DFT results

According to r²SCANh, CaZn3S4 (space group P-43m) has a volume of 22 Å3/atom.
At the r2SCAN meta-GGA level, AgBS3 (space group Cc) shows a volume of 18 Å3/atom.
According to r2SCAN meta-GGA, Zr2TiTl (space group P4/mmm) has a volume of 22 Å3/atom.
At the r²SCAN+D4 level, PH2Cl (space group P2_1) shows a volume of 17 Å3/atom.
According to r2SCAN meta-GGA, Mn2Co2Ge (space group R-3m) has a volume of 12 Å3/atom.
According to DFT (PBE), ZrVAs (space group I4/mmm) has a volume of 17 Å3/atom.
According to vdW-DF3-opt2, P4Se5S (space group Cm) has a volume of 25 Å3/atom.
In experiments on CsSbF6 (R-3), the volume is 18.62 Å³/atom (diffraction). According to DFT (PBE), CsSbF6 (cesium hexafluoroantimonate) (space group R3m) has a volume of 38 Å3/atom.
According to r²SCAN+rVV10, Mg2ZrBr6 (space group P3m1) has a volume of 26 Å3/atom.
At the HSE06 hybrid DFT level, LiFeSe2 (space group Pna2_1) shows a volume of 23 Å3/atom.
At the r2SCAN meta-GGA level, Li8Sr2Ga9 (space group R-3m) shows a volume of 18 Å3/atom.
At the r2SCAN meta-GGA level, CsAuAs (space group Cmce) shows a volume of 33 Å3/atom.
At the r2SCAN meta-GGA level, KMgMnSb2 (space group I-4m2) shows a volume of 29 Å3/atom.
At the DFT (PBE) level, GdAl2 (space group P6_3/mmc) shows a volume of 21 Å3/atom.
According to r²SCAN+rVV10, EuCuAs (space group P6_3/mmc) has a volume of 21 Å3/atom.
At the r2SCAN meta-GGA level, K2BN2 (space group I4/mmm) shows a volume of 19 Å3/atom.